Computed values

According to r2SCAN+rVV10, monoclinic PbPdSiP4O14 (space group P21/m, No. 11) has a volume of 11.7 Å³ per atom. According to DFT (r2SCAN), sillenite Bi12PbO20 has a volume of 16.5 Å³ per atom. When it is measured, the volume is 16.52 Å³/atom (293 K, diffraction). According to r2SCAN+rVV10, tetragonal Tl3Sr5 (space group I4/mcm, No. 140) has a volume of 38.5 Å³ per atom. At the hybrid DFT (HSE06) level, BiHg2BeF7 (space group Pc) shows a volume of 22.2 Å³ per atom. At the r2SCAN+rVV10 level, Cs2HfP2 (space group Ibam) shows a volume of 36.6 Å³ per atom. According to LAK, NaMg4AlP4 (space group C2/m) has a volume of 19.8 Å³ per atom. According to r2SCAN+rVV10, monoclinic Th2LaB2C3 (space group Pm, No. 6) (treated as non-magnetic) has a volume of 16.8 Å³ per atom. At the DFT (r2SCAN) level, monoclinic Na5Ir2HF12 (space group C2, No. 5) (treated as non-magnetic) shows a volume of 12.5 Å³ per atom. According to r2SCAN+rVV10, orthorhombic Bi2MgBaNa2 (space group Pmc21, No. 26) has a volume of 31.9 Å³ per atom. According to DFT (r2SCAN), trigonal Ta2Ti (space group P-3m1, No. 164) has a volume of 17.8 Å³ per atom. According to optB86b-vdW, monoclinic SnAuAs (space group Cc, No. 9) has a volume of 24.7 Å³ per atom. According to r2SCAN+rVV10, monoclinic KI2O5F (space group Pc, No. 7) has a volume of 18.0 Å³ per atom. At the r2SCAN+rVV10 level, cubic ScLa3 (space group Pm-3m, No. 221) shows a volume of 33.0 Å³ per atom. According to DFT (r2SCAN), tetragonal Cu2CaSi2 (space group I4/mmm, No. 139) has a volume of 16.0 Å³ per atom. As measured, it has a volume of 16.32 Å³/atom (diffraction). At the r2SCAN+rVV10 level, tetragonal AgCsTe (space group P4/nmm, No. 129) shows a volume of 34.7 Å³ per atom. At the r2SCAN+rVV10 level, orthorhombic CsCl3 (space group Pnma, No. 62) shows a volume of 32.6 Å³ per atom. At the r2SCAN+rVV10 level, wülfingite (ZnO2H2) shows a volume of 10.3 Å³ per atom. In experiments on ZnO2H2 (P212121), the volume is 10.72 Å³/atom (298 K, diffraction). At the hybrid DFT (HSE06) level, monoclinic Be4ZnS5 (space group C2, No. 5) shows a volume of 15.3 Å³ per atom. At the DFT (r2SCAN) level, VPtSi (space group Pnma) shows a volume of 14.4 Å³ per atom. At the hybrid DFT (HSE06) level, trigonal PbGeTeO6 (space group P312, No. 149) shows a volume of 13.7 Å³ per atom. According to DFT (r2SCAN), tetragonal Rh2LaGe2 (space group I4/mmm, No. 139) has a volume of 18.8 Å³ per atom. According to r2SCAN+rVV10, monoclinic Rb2GeIBr3 (space group Cm, No. 8) has a volume of 37.4 Å³ per atom. At the r2SCAN+rVV10 level, trigonal RhSc2Br2 (space group P-3m1, No. 164) shows a volume of 23.2 Å³ per atom. At the r2SCAN+rVV10 level, rhombohedral SnNa3Sb3Te7 (space group R3, No. 146) shows a volume of 31.2 Å³ per atom.